First-principles data

[MS0] La2Pt2In (space group P4/mbm), (100) surface, 3.9 Å film (remark: doubtful): WF = 2.11 eV
[HSE06] CuH6IrK2 (space group No. 164): unit cell dimension a = 5.732 Å, lattice parameter c = 4.993 Å, crystallographic density D_x = 3.974 g/cm3, average nearest-neighbor distance ⟨d_NN⟩ = 1.955 Å, minimum distance between any two atoms = 1.681 Å
[r²SCAN-L] ilmenite-type ZnSnO3 (space group R-3), Ta substituting for Sn, 7.14% Ta: theoretical largest gap near E_F = 1.874 eV, theoretical E_gap (HOMO-LUMO) = 0.000 eV; vs measured: undoped ZnSnO3 (R-3): band gap 3.7 eV (powder, optical absorption)
[HSE06] BaCrS3 (space group No. 194), (10-10) surface plane, 22.8 Å film: average DOS within approximately ±0.2 eV of the Fermi level = 0.110 states/eV per atom, spin polarization near E_F = 73.52 %, largest single-site spin moment (m_max) = 2.414 μ_B
[HISS] AlGa4N3P2 (space group No. 5), (100) surface plane, 3.8 Å film (remark: doubtful: it includes the strain energy of another functional's geometry): surface energy per unit area = 1.82 J m-2
[HSE06] Ag9Cu (space group No. 83), (101) surface plane, 10.1 Å film (remark: doubtful: it includes the strain energy of another functional's geometry): surface energy per unit area = 0.96 J m-2
[PBEsol] AgAuMgSr (space group No. 160), (11-20) surface plane, 9.4 Å film: surface energy per unit area = 0.81 J m-2
[PBEsol] PbFCl-type FHoS, (100) surface plane, 3.7 Å film: largest single-site spin moment (m_max) = 3.781 μ_B
[SOGGA11] güggenite (Cu2MgO3), carbon-for-oxygen substitution (4-fold site), 1 in 24: average DOS within approximately ±0.4 eV of the Fermi level = 0.400 states/eV per atom
[r²SCAN+SOC] S4SbSc6 (space group No. 11), lead-for-antimony substitution, 1 in 4 (remark: doubtful: it includes the strain energy of another functional's geometry): substitution energy E_sub = 0.89 eV
[r2SCAN] InO6V3 (space group No. 146): crystallographic density D_x = 5.621 g/cm3, average nearest-neighbor distance ⟨d_NN⟩ = 1.998 Å, unit cell dimension a = 5.159 Å, lattice parameter c = 13.98 Å, mean interatomic distance between indium and its 6 nearest neighbouring atoms = 2.197 Å, mean interatomic distance between vanadium and its 6 nearest neighbouring atoms = 2.032 Å
[PBEsol] InK2O4Tl (space group No. 10), zinc-for-indium substitution, 1 in 4: cell spin magnetic moment = 0.995 μ_B, largest single-site spin moment (m_max) = 0.146 μ_B
[HSE06] cadmium diiodide (CdI2), neutral vacant cadmium site in a sheet, 36-atom cell, I-rich (remark: doubtful: it includes the strain energy of another functional's geometry): defect formation energy = 2.14 eV
[PET-OMat-S+D3(BJ) (machine-learned potential)] BeS2Zn (space group No. 122): ΔH_f = -1.01 eV atom⁻¹
[mBEEF] B-type lutetium sesquioxide, sulfur-for-oxygen substitution (site 2 of 5), 1 in 18 (remark: doubtful: it includes the strain energy of another functional's geometry): substitution energy E_sub = 4.23 eV
[HSE06] Fe5Ni (space group C2/m), (010) surface, 3.6 Å film (remark: not the ground state): WF = 3.39 eV
[PET-OMat-S (machine-learned potential)] CuPtZr4 (space group No. 123), aluminum-for-platinum substitution, 1 in 4: substitution energy E_sub = 1.63 eV
[HSE06] NiSb2 (space group Pa-3): average DOS within approximately ±0.4 eV of the Fermi level = 0.254 states/eV per atom
[HSE06] GeO5SrZr (space group No. 15), neutral vacant strontium site, 32-atom cell: theoretical largest gap near E_F = 3.530 eV, theoretical E_gap (HOMO-LUMO) = 2.119 eV, cell spin magnetic moment = 2 μ_B, largest single-site spin moment (m_max) = 0.583 μ_B
[PET-OMAD-S (machine-learned potential)] Lu4SSeTe2 (space group No. 10): K_0 = 66 GPa
[PBEsol] Cd2S3Te3Zn4 (space group No. 156), antimony-for-cadmium substitution (next to 3 S and 1 Te), 1 in 8 (remark: doubtful: the moment doesn't fit the electron count, so bands are partly filled on this k-mesh): cell spin magnetic moment = 0.778 μ_B, largest single-site spin moment (m_max) = 0.217 μ_B
[SOGGA] monoclinic tungsten diphosphide, (010) surface plane, 9.4 Å film: WF = 4.83 eV
[r2SCAN] Ca3P4Pd4Sr (space group No. 25): volume = 20.4 Å³ per atom
[LDA+U] NpO5Se, nitrogen-for-oxygen substitution (site 3 of 3) in a sheet, 10% N (remark: doubtful): CBM depth below vacuum = 5.36 eV
[r2SCAN] ScCuZrSe4 (space group Imma), Cd substituting for Sc, 1 in 4: unit cell dimension a = 7.725 Å, lattice constant b = 7.728 Å, lattice parameter c = 11.00 Å, mean distance between the dopant and its 6 nearest neighbours = 2.805 Å, relative variation of the volume per atom = 0.732 %
[HSE06] MnFe2Ni3 (space group Amm2), (010) surface, 3.4 Å film: WF = 4.00 eV
[HSE06] Gd2S3-type scandium sesquioxide, (100) surface plane, 8.4 Å film: CBM depth below vacuum = 3.00 eV
[r²SCAN+D3(BJ)-ATM] In2SSn (space group No. 122), (110) surface plane, 4.4 Å film: E_vac − E_VBM = 4.95 eV
[r2SCAN] AlRu4Ti3 (space group No. 47): unit cell dimension a = 3.057 Å, lattice constant b = 4.290 Å, lattice parameter c = 8.613 Å
[LDA] KPZn, (11-20)-oriented film, about 8 Å thick, with Cs for the outermost K: E_vac − E_VBM = 3.17 eV
[PBEsol] O6PbRu2Sn (space group No. 146), neutral vacant ruthenium site (site 1 of 2), 30-atom cell, from the pure elements (remark: doubtful: a reported test of magnetic order or of stability may not show what is said of it): defect formation energy = -0.57 eV
[r2SCAN] BiPd3 (space group No. 51), magnesium-for-bismuth substitution (site 2 of 2), 1 in 8: substitution energy E_sub = -0.99 eV